DFT results

Formula & Space group & Case & Functional & Remark & Result & experiment \\
\hline
SnSi4C5 & P3m1 & +2% uniaxial strain along [1-100] & PBEsol & - & unit cell dimension a 3.219 angstrom; length of lattice vector c 13.04 angstrom; density 4.182 g cm⁻³; avg. NN distance r$_{NN}$ 1.905 angstrom; minimum distance from Si to its nearest neighbors 1.847 angstrom; distance from silicon to the furthest atom in its first coordination sphere 1.959 angstrom & - \\
Sn$_{3}$Ge$_{5}$ & Cm, monoclinic & - & r2SCAN & - & minimum distance from Sn to its nearest neighbors 2.596 angstrom; distance from tin to the furthest atom in its first coordination sphere 2.735 angstrom & - \\
In$_{2}$GeHfO$_{7}$ & Cm, monoclinic & - & HSE06@PBE & - & calculated band gap E$_{g}$ 4.15 eV & - \\
Ag$_{6}$InSn & P4/mmm, tetragonal & - & r2SCAN & - & D(E) averaged from about 0.2 eV below to about 0.2 eV above E$_{F}$ 0.295 states/eV per atom & - \\
NbReS$_{2}$Se$_{2}$ & P3m1, trigonal & - & PBE+D3(BJ) & - & net spin moment 0.03 μ_B/atom & - \\
W$_{3}$GeSi$_{5}$ & Cm, monoclinic & ε_[010] = +3%, uniaxial & PBE & doubtful & D(E) averaged from about 0.2 eV below to about 0.2 eV above E$_{F}$ 0.102 states/eV per atom & - \\
cassiterite (stannic oxide) & - & biaxially strained by -1.5% in the (001) plane & RPBE & - & average volume per atom 12.6 A^3/atom & unstrained SnO2 (P42/mnm): volume 11.92 Å³/atom (diffraction) \\
CoNi$_{3}$ & Cmmm, orthorhombic & - & PBEsol & - & formation energy per atom 0.01 eV/atom & - \\
MoP2 & C2/m & - & PBEsol & - & density 6.101 g cm⁻³; avg. NN distance r$_{NN}$ 2.383 angstrom; unit cell dimension a 8.451 angstrom; b-axis lattice constant 3.126 angstrom; length of lattice vector c 7.452 angstrom; conventional unit cell angle β 119.2 ° & c = 7.472 Å (X-ray diffraction, on the paper's own axes) \\
manganese chromite & Fd$\bar{3}$m, cubic & - & PBEsol & - & average volume per atom 10.4 A^3/atom & volume 10.72 Å³/atom (diffraction) \\
Cd$_{4}$CBr$_{4}$ & I4/mmm, tetragonal & - & LDA & doubtful: it includes the strain energy of another functional's geometry & formation energy per atom -0.20 eV/atom & - \\
InGa$_{4}$Sb$_{5}$ & I$\bar{4}$, tetragonal & - & MACE-MPA-0 (machine-learned potential) & - & Hill shear modulus 23.91 GPa; Young's modulus (Voigt–Reuss–Hill average) 61.40 GPa; c$_{11}$ 73.31 GPa; c$_{12}$ 30.73 GPa; c$_{13}$ 37.94 GPa; c$_{33}$ 66.85 GPa & - \\
ZrTi$_{3}$O$_{8}$ & P1, triclinic & - & PBE & doubtful & conduction-band effective mass 3.34 m0 & - \\
SnGeO2 & Pmc21 & - & rev-vdW-DF2 & - & density 5.316 g cm⁻³; avg. NN distance r$_{NN}$ 1.989 angstrom; unit cell dimension a 3.235 angstrom; b-axis lattice constant 4.647 angstrom; length of lattice vector c 9.281 angstrom; avg. NN distance at the O site (3 neighbors) 2.061 angstrom & - \\
MoNbCN & R3m, rhombohedral & - & PBE & - & D(E) averaged from about 0.2 eV below to about 0.2 eV above E$_{F}$ 0.391 states/eV per atom; average electron speed at the Fermi level 5.247 10⁵ m/s & - \\
fcc palladium & - & - & SCAN & - & D(E) averaged from about 0.2 eV below to about 0.2 eV above E$_{F}$ 2.037 states/eV per atom; average electron speed at the Fermi level 2.944 10⁵ m/s & - \\
indium(III) antimonide & P6$_{3}$/mmc, hexagonal & - & PET-MAD-S 1.6 (machine-learned potential) & - & formation energy per atom 0.00 eV/atom & InSb (F-43m): formation enthalpy -30.5 kJ/mol (298.15 K) \\
KEuPd$_{5}$Cu$_{5}$ & Cmm2, orthorhombic & - & PBEsol & - & unit cell dimension a 5.417 angstrom; b-axis lattice constant 9.053 angstrom; length of lattice vector c 8.085 angstrom; density 8.719 g cm⁻³; avg. NN distance r$_{NN}$ 2.591 angstrom; minimum distance from Eu to its nearest neighbors 3.054 angstrom & - \\
Cd$_{2}$SnSiN$_{4}$ & Pc, monoclinic & sheared by +1.5% between the [010] and [001] axes & r²SCAN+rVV10 & - & hole effective mass m$_{h}$* harmonically averaged over directions 0.515 m0 & - \\
Pt$_{8}$GeSi$_{7}$ & Cm, monoclinic & - & PBE & doubtful: it includes the strain energy of another functional's geometry & formation energy per atom -0.61 eV/atom & - \\
InAlPAs & Pmm2 & +0.75% biaxial strain in the (001) plane & PW91 & - & strain energy per atom 0.732 meV per atom; avg. in-plane stress (+ = tension) 0.709 GPa & - \\
SnMgO2 & P4mm & - & PBE+D3(BJ) & - & average volume per atom 17.1 A^3/atom & - \\
MgGeO2 & P4mm & - & vdW-DF-cx & - & formation energy per atom -1.76 eV/atom & - \\
GaAlSe2Te & R3m, rhombohedral & in the ScGaSe2Te lattice & r²SCAN+rVV10 & - & D(E) averaged from about 0.2 eV below to about 0.2 eV above E$_{F}$ 0.233 states/eV per atom & - \\
Pb$_{2}$SeTe & R$\bar{3}$m, rhombohedral & - & LDA & - & average volume per atom 30.4 A^3/atom & - \\
high quartz (silicon dioxide) & - & sheared by +2.25% between the [1$\bar{1}$00] and [11$\bar{2}$0] axes & PBEsol & doubtful & hole effective mass m$_{h}$* harmonically averaged over directions 3.014 m0 & - \\
monoclinic NaOH & P21/m & -3% uniaxial strain along [100], other dimensions held & PBE & - & avg. NN distance r$_{NN}$ 1.429 angstrom; minimum distance from Na to its nearest neighbors 2.341 angstrom; distance from sodium to the furthest atom in its first coordination sphere 2.415 angstrom & - \\
CdMnSe$_{2}$ & R$\bar{3}$m, rhombohedral & (0001)-plane biaxial strain: +2.4%, cell clamped out of plane & MACE-MPA-0 (machine-learned potential) & - & strain energy per atom 11.10 meV per atom; avg. in-plane stress (+ = tension) 3.198 GPa & - \\
CsLiPb2Cl6 & P4/mmm & at 4.5 GPa & LDA & - & conduction-band effective mass 0.31 m0 & - \\
Al$_{2}$PAs & P3m1, trigonal & sheared by +1.2% between the [0001] and [1$\bar{1}$00] axes & GFN1-xTB (tight binding) & - & strain energy per atom 0.253 meV per atom; shear stress τ 0.313 GPa & - \\
zirconium(IV) sulfide & - & sheet & PBE & - & calculated minimum vertical band gap 1.171 eV & - \\
In4Ga2Sb3As3 & Cm & - & PET-OMAD-S (machine-learned potential) & - & bulk modulus K 49 GPa & - \\